Computed values

trigonal Ta3Mo2C4 (P-3m1, #164), spin polarization neglected / DFT (r2SCAN) / bulk modulus 308 GPa
MnSiO3 (P21/c), double counting: following, kelvin: 600 / PBEsol+DMFT at 600 K / share of the density of states projected onto magnetic ions at the poorer gap edge in dynamical mean-field theory (0 if there is no gap or a wide band sets it) 0.0 % / DMFT average long-lived local moment per Mn atom 4.9 μB
LiTaN2 (I41/amd), no spin / DFT (r2SCAN) / crystal density 8.92 g/cm3 / cohesive energy 6.05 eV per atom
orthorhombic Cu2NiO3 (Pmmn, #59) / DFT (r2SCAN) / largest atomic magnetic moment 1.57 μB / μ_0M_s 0.00 T / energy by which FM order is favored over the best competing order -105 meV per magnetic atom
hexagonal UAuSn (P-6m2, #187) / DFT (r2SCAN) / E_f -0.42 eV per atom
tetragonal Sr2HfZrO6 (I4/m, #87) / hybrid DFT (HSE06) / calculated Eg 5.44 eV
monoclinic CsSbSe2 (C2/c, #15) / optB86b-vdW / volume per atom 39.6 Å³ per atom; vs experimental value: CsSbSe2 (P21/c): volume 35.65 Å³/atom (diffraction)
orthorhombic FeOBr (Pca21, #29) / r2SCAN+U / crystal density 3.66 g/cm3 / decomposition energy ΔEd (compound minus competing phases) 63 meV per atom
monoclinic Fe2O3 (C2/c, #15) / r2SCAN+U+rVV10 / largest atomic magnetic moment 3.91 μB / μ_0M_s 0.00 T / energy by which FM order is favored over the best competing order -266 meV per magnetic atom; vs experimental value: Fe2O3 (α, R-3c): ordered moment 4.9 μB (for Fe, 4.2 K); Fe2O3 (γ (maghemite)): saturation magnetisation 0.52 T (saturation)
rhombohedral LuSbO3 (R-3, #148) / DFT (PBE) / crystal density 5.49 g/cm3 / cohesive energy 5.61 eV per atom
orthorhombic As2O3 (Fdd2, #43) / r2SCAN+rVV10 / E_f -1.26 eV per atom; vs experimental value: As2O3 (monoclinic (claudetite), P21/c): formation enthalpy -654.8 kJ/mol (298 K)
rhombohedral BaMg2(AsO4)2 (R-3, #148) / DFT (r2SCAN) / volume per atom 13.0 Å³ per atom
Ba3I5Cl (P21/m) / DFT (PBE) / magnetic moment per atom 0.00 Bohr magnetons per atom
tetragonal HgAl2Te4 (I-4, #82) / DFT (r2SCAN) / volume per atom 33.0 Å³ per atom
CsSbTeO6 (Imma) / DFT (r2SCAN) / volume per atom 14.9 Å³ per atom
FrSbS2 (P21/c) / r2SCAN+rVV10 / volume per atom 37.0 Å³ per atom
monoclinic KCuCl3 (P21/c, #14) / DFT (PBE) / volume per atom 28.7 Å³ per atom; vs experimental value: volume 24.06 Å³/atom (diffraction)
orthorhombic BaOs2O6 (Amm2, #38) / DFT (r2SCAN) / largest atomic magnetic moment 0.93 μB / μ_0M_s 0.00 T / energy by which FM order is favored over the best competing order -157 meV per magnetic atom
monoclinic Ag2CO3 (P21/m, #11) / PBE+D3 / crystal density 6.02 g/cm3; vs experimental value: density 6077 kg/m³ (298 K)
rhombohedral TlSeO4 (R32, #155) / hybrid DFT (HSE06) / calculated minimum vertical gap between the valence and conduction bands 3.88 eV / crystal density 5.58 g/cm3 / decomposition energy ΔEd (compound minus competing phases) 20 meV per atom
tetragonal Ba2Ag2NiO2Se2 (I4/mmm, #139) / DFT (r2SCAN) / volume per atom 19.8 Å³ per atom
Pr2BC (C2/m) / r2SCAN+rVV10 / volume per atom 22.4 Å³ per atom
monoclinic Ca3TeO6 (P21/c, #14) / DD-r2SCANH with spin-orbit coupling / smallest vertical gap relative to the band gap Eg, both from DD-r2SCANH 0.30 eV
trigonal BiTeBr (P3m1, #156) / vdW-DF-cx / E_f -0.47 eV per atom; vs experimental value: formation enthalpy -127.2 kJ/mol (298 K, from decomposition vapour pressure data)
EuYO3 (P3m1) / DFT (PBEsol) / non-f band gap (PBEsol, valence from the Hubbard-I limit) 4.1 eV
tetragonal Ca3EuO4 (P4/mmm, #123) / DFT (r2SCAN) / bulk modulus 112 GPa
orthorhombic SrTa2O6 (Pbam, #55) / DFT (PBE) / calculated Eg 3.14 eV; vs experimental value: SrTa2O6 (phase not stated): band gap 4.4 eV (powder)
cubic KCrSe2 (Fd-3m, #227) / DFT (PBE) / magnetic moment per atom 0.75 Bohr magnetons per atom; vs experimental value: KCrSe2 (R-3m): saturation moment per atom 0.6825 μB (in a saturating field, 2 K, vibrating-sample magnetometry)
rhombohedral LaYO3 (R3c, #161), compare: mixture / RPBE against the same mixture / E_RPBE(compound) − E_RPBE(competing-phase mixture) 23 meV per atom
BaCuTe2 (P21/c) / DFT (r2SCAN) / E_f -1.01 eV per atom
tetragonal KCu2F6 (I41/amd, #141) / DFT (r2SCAN) / E_f -2.09 eV per atom
hexagonal PbF2 (P63mc, #186) / hybrid DFT (HSE06) / E_f -2.34 eV per atom; vs experimental value: PbF2 (orthorhombic, Pnma): formation enthalpy -664 kJ/mol, or -2.294 eV/atom